DFT results

r²SCAN gives monoclinic BiSbO2S (P21, #4) a shear modulus of elasticity of 12 GPa and an E-modulus of 29 GPa. r2SCAN+rVV10 predicts that orthorhombic barium aluminum telluride (BaAl2Te4) (Fddd, #70) has a shear modulus of elasticity of 16 GPa and an E-modulus of 40 GPa. r²SCAN gives MoSi2-type FeAl2 (I4/mmm) a shear modulus of elasticity of 120 GPa and an E-modulus of 274 GPa. r²SCAN predicts that Co47Si23BH (Pm) has a shear modulus of elasticity of 109 GPa and an E-modulus of 282 GPa. r²SCAN gives rhombohedral ScRhZrRuTe2 (R3m, #160) a shear modulus of elasticity of 59 GPa and an E-modulus of 155 GPa. r²SCAN gives SrRuO3 (Pnma) a shear modulus of elasticity of 66 GPa and an E-modulus of 168 GPa. In experiments on SrRuO3 (Pnma), the shear modulus is 60.1 GPa (sound velocities) and the Young's modulus is 161 GPa (sound velocities). GGA-PBEsol predicts that cubic Ca-Ir-In compound Ca4IrIn (F-43m, #216) has a shear modulus of elasticity of 16 GPa and an E-modulus of 41 GPa. DFT-LDA gives trigonal IrPd11Au4Sn13Sb3 (P3m1, #156) a shear modulus of elasticity of 33 GPa and an E-modulus of 91 GPa. r²SCAN gives alpha-sodium trioxovanadate(V) a shear modulus of elasticity of 21 GPa and an E-modulus of 52 GPa. r2SCAN+rVV10 gives trigonal HgSn2Ge12As2 (P-3m1, #164) a shear modulus of elasticity of 36 GPa and an E-modulus of 90 GPa. r2SCAN+rVV10 predicts that triclinic rubidium gallium fluoride (RbGa3F8) (P-1, #2) has a shear modulus of elasticity of 9 GPa and an E-modulus of 21 GPa. r²SCAN predicts that NiPd2AlSi2 (Pnma) has a shear modulus of elasticity of 64 GPa and an E-modulus of 170 GPa.